Formula & Space group & System & Method & Remark & Result & observed \\
\hline
Bi3GaS6 & Cmc21 & - & r²SCAN & - & rigidity modulus 16 GPa; elastic modulus 44 GPa & - \\
BeCdSi$_2$P$_4$ & No. 82 & Sn replacing Be (Sn$_{\mathrm{Be}}$) & the study of a defect in HSE06 (with r2SCAN's lattice and size correction) & - & HSE06 donor ionization energy 0.06 eV; HSE06 trap depth of the deepest defect level, relative to the nearest band edge 0.72 eV & - \\
ordered Ga$_{1.5}$Al$_{0.5}$O$_3$ & No. 2 & - & DD-r2SCANH with spin-orbit coupling & - & computed energy band gap 6.1 eV & Ga1.5Al0.5O3 (alloy, monoclinic beta, C2/m): band gap = 5.15 eV (film, XPS energy loss onset) \\
Sc2NiSi3 & Fmmm & (111) surface & r²SCAN & on (111), next to Ni, Sc and Si & DFT-r2SCAN energy of side-by-side H$_2$ dissociation products -0.61 eV & - \\
ordered Hf$_{0.75}$Zr$_{0.25}$N & No. 65 & - & r²SCAN & - & total magnetic moment per atom 0.0 μB per atom & - \\
Sc5Te8 & C2/m & - & r2SCAN+rVV10 & - & formation energy per atom -1.4 eV per atom & - \\
Nb4GaC2 & Cmcm & - & r²SCAN & - & bulk modulus B$_0$ 224 GPa & - \\
TaMo$_5$ & No. 12 & - & r²SCAN & - & rigidity modulus 119 GPa; elastic modulus 310 GPa & - \\
CaMn(C$_3$H$_2$O$_4$)$_2$·4H$_2$O & No. 15 & - & r2SCAN+U+rVV10 & the magnetic order is undecided & site magnetic moment (max.) 4.26 μB; μ_0M_s 0.20 T; energy of the lowest non-ferromagnetic order relative to the ferromagnetic state 0.0 meV per magnetic atom & - \\
ordered Mg$_{0.25}$Zn$_{0.75}$O & No. 31 & - & r²SCAN & - & mass density 4.99 g/cc; formation energy ΔE$_{cp}$ relative to the most competing phases 25 meV/atom; E$_{coh}$ per atom 4.11 eV per atom & - \\
(100) Ni$_5$Si surface & No. 123 & - & r²SCAN & - & surface formation energy 2.5 J m-2 & - \\
(0001) SrNi$_4$O$_8$ surface & No. 166 & slab: large & the study of adsorption in HSE06 (starting from r2SCAN's structures) & - & H$_2$O adsorption energy (HSE06) -1.33 eV & - \\
Cu$_3$CrTe$_4$ & No. 215 & - & r²SCAN & - & formation energy per atom -0.2 eV per atom & - \\
beta-TeO$_2$ & - & - & r2SCAN+D4 & - & formation energy per atom -1.1 eV per atom & formation enthalpy = -325.3 kJ/mol (tellurite, orthorhombic, 298 K) \\
TiTa3N6 & P21/m & - & r²SCAN & - & mean atomic volume 11 Å3/atom & - \\
B2 TiCo & - & NM calculation & r²SCAN & - & bulk modulus B$_0$ 195 GPa & TiCo (Pm-3m): bulk modulus = 154 GPa \\
pyrite-type GeN$_2$ & No. 205 & Zr replacing Ge (Zr$_{\mathrm{Ge}}$) & r2SCAN, against HSE06's band edges & - & defect acceptor level above the valence band edge 3.12 eV; ionization energy of the deepest defect level, measured from the nearer band edge 0.74 eV & - \\
Cu(SCN)2 & P-1 & (001) surface, sites: 1 & the study of adsorption in the RPA (on RPBE's orbitals and r2SCAN+rVV10's structures) & - & CO adsorption energy (RPA) -0.09 eV & - \\
Fe3Pd & Fm-3m & - & r²SCAN & - & rigidity modulus 68 GPa; elastic modulus 180 GPa & - \\
tetragonal tungsten bronze Ba$_3$Nb$_5$O$_{15}$ & - & - & r²SCAN & - & rigidity modulus 99 GPa; elastic modulus 249 GPa & - \\
(31$\bar{1}$) Y$_2$Zr$_2$N$_3$ surface & No. 12 & - & r²SCAN & - & H$_2$ adsorption energy ΔE$_{ads}$ in the molecular state from r2SCAN -0.12 eV & - \\
Mg$_3$Zn$_{11}$ & No. 187 & - & r²SCAN & - & mean atomic volume 16 Å3/atom & - \\
Li$_2$Ni$_3$Si$_3$O$_{10}$ & No. 15 & - & r2SCAN+U & the magnetic order is undecided & total magnetic moment per atom 0.1 μB per atom & - \\
Pb$_5$Zr$_2$Ti$_3$O$_{15}$ & No. 25 & neutral vacancy on the O sublattice (V$_{\mathrm{O}}$) & r²SCAN & - & M$_{tot}$(with vacancy) − M$_{tot}$(pristine) 0.00 μB & - \\